Calculated properties

PET-OMAD-S (machine-learned potential) run on Ag2CuTaTe4 [P-42m] finished: mean atomic volume = 29.3 Å3/atom
rSCAN run on TaMoAs2 [Imm2], +1% biaxial strain in the (100) plane finished: mean atomic volume = 16.9 Å3/atom
EAM (force field) run on L21 TiCu2Al, +1% biaxial strain in the (110) plane finished: mean atomic volume = 14.7 Å3/atom; vs lab value: unstrained TiCu2Al (Fm-3m): volume 13.66 Å³/atom (diffraction)
N12 run on lead diselenide (PbSe2) [I4/mcm] finished: mean atomic volume = 26.6 Å3/atom
optB88-vdW run on Rb2NaAgTiSe4 [C222] finished: mean atomic volume = 31.3 Å3/atom
PET-MAD-S 1.6 (machine-learned potential) run on Ga3Al3B2Sb8 [R3m] finished: mean atomic volume = 26.3 Å3/atom
r²SCAN run on CaMnCr4Se8 [F-43m] finished: mean atomic volume = 23.0 Å3/atom
PET-OMat-S (machine-learned potential) run on Sc4Ag4Al3In [Imm2] finished: mean atomic volume = 19.6 Å3/atom
rVV10 run on TaNbV4 [F-43m] finished: mean atomic volume = 15.4 Å3/atom
HSE06 run on Nb2MoRu9 [P-3m1] finished: mean atomic volume = 14.1 Å3/atom
GGA-PBEsol run on Pt3Au6ZnHg2 [Cmm2], +1% biaxial strain in the (100) plane finished: mean atomic volume = 16.8 Å3/atom
GGA-PBEsol run on SiGe3 [R3m], -3% biaxial strain in the (0001) plane finished: mean atomic volume = 21.0 Å3/atom